Q: What does DFT-PBEsol give for TlSe-type InGaTe2 (+1% strain applied along the [100] axis)?
A: The computed Eg is 0.0 eV.

Q: What does DFT-r2SCAN give for Ta2SiGe (space group Pmmm)?
A: The computed Eg is 0.0 eV.

Task: estimate the DFT-r2SCAN result for fcc Ir (space group Fm-3m) (-3% biaxial strain in the (110) plane).
Answer: computed Eg 0.0 eV
In experiments on unstrained Ir (Fm-3m), the band gap is 0 eV (a metal, no gap).

Task: estimate the DFT-HSE06 result for SrMg2P2 (space group I4/mmm) (constrained to the BaMg2P2 lattice).
Answer: computed Eg 1.4 eV